We ran vdW-DF-cx on LiSrAlF₆ (LiSAF) and found that its E_form is -3.66 eV atom⁻¹.
We ran r2SCAN+rVV10 with independent particles and HSE06's gap, where absorption reaches 1 per μm on ZnB₁₂O₁₄(OH)₁₀ (P2₁/c) (geometry: r2SCAN-rVV10) and found that its theoretical optical band gap is 8.80 eV.
When rock-salt NaF (Fm-3m) is calculated with PBE0, the incompressibility is 50 GPa. As measured, it has a bulk modulus of 51.4 GPa (4.2 K).
When Mn₅Si₃O₁₂ (Ia3̄d) is calculated with vdW-DF3-opt2, the spin magnetic moment of Mn is 4.24 Bohr magnetons.